At the DFT (LDA) level, BaLa2O2 (space group I4/mmm) shows a formation energy from the elements of -2.40 eV/atom.
At the MEAM (force field) level, tetragonal FeMn3Ni2 (space group #123) (biaxial ε∥ = -3%, (110) plane) shows an average volume per atom of 11.4 Å³ per atom.
According to PBE0-1/3, orthorhombic GaInS3 (space group #36) (uniaxially strained by -2% along [100]) has a theoretical band gap Eg of 4.15 eV. In the lab, unstrained GaInS3 (P61) shows a band gap of 2.73 eV (imaging spectroscopic ellipsometry).
At the MACE-MPA-0 (machine-learned potential) level, monoclinic C3Mo2Ti2 (space group #12) shows an average volume per atom of 11.5 Å³ per atom.
At the DFT (PBEsol) level, LiBa2CuAs2 (space group P-6m2) (remark: without LO-TO splitting) shows a top zone-centre optical mode of 393 cm⁻¹.
At the r2SCAN+D3(BJ) level, Sr6AgN (space group C2/m) shows a D(E) averaged from about 0.2 eV below to about 0.2 eV above EF of 0.750 states/eV per atom.
At the DFT (r2SCAN) level, orthorhombic Hg2SeTe2Zn (space group #44) (at p = 1.5 GPa) shows an a of 4.371 angstrom, a lattice constant b of 4.408 angstrom, a cell length c of 18.71 angstrom, a mass density of 7.377 g/cc, a ⟨dNN⟩ of 2.649 angstrom and a shortest Se–neighbor distance in the first coordination shell of 2.505 angstrom.
At the TM level, orthorhombic CN2NbZr2 (space group #44) shows a D(E) averaged from about 0.2 eV below to about 0.2 eV above EF of 0.331 states/eV per atom.
According to LC-ωPBE, MgCdH2O2F2 (space group Pm) has a theoretical minimum direct band gap of 10.52 eV.
At the AM05 level, cubic AuGeSc (space group #216) shows an average volume per atom of 19.8 Å³ per atom. Experiment gives AuGeSc (P63mc) a volume of 18.34 Å³/atom (diffraction).
According to DFT (r2SCAN), cubic FeO6Sr2Y (space group #225) (remark: not the ground state) has an average volume per atom of 13.0 Å³ per atom.
According to r2SCAN+rVV10, monoclinic MnNiP4 (space group #10) has a D(E) averaged from about 0.2 eV below to about 0.2 eV above EF of 0.128 states/eV per atom.
According to OFR2, monoclinic AgAu2Ta3 (space group #12) has a theoretical band gap Eg of 0.00 eV.
According to DFT (LDA), monoclinic ClFO6Sc2Se2 (space group #6) has a theoretical minimum direct band gap of 4.084 eV.
At the DFT (r2SCAN) level, GeSi2 (space group I-4m2) (-2.4% uniaxial strain along [001]) shows an average volume per atom of 20.7 Å³ per atom.
At the SevenNet-0 (machine-learned potential) level, cubic AgF6K2Rh (space group #225) shows a formation energy from the elements of -1.98 eV/atom.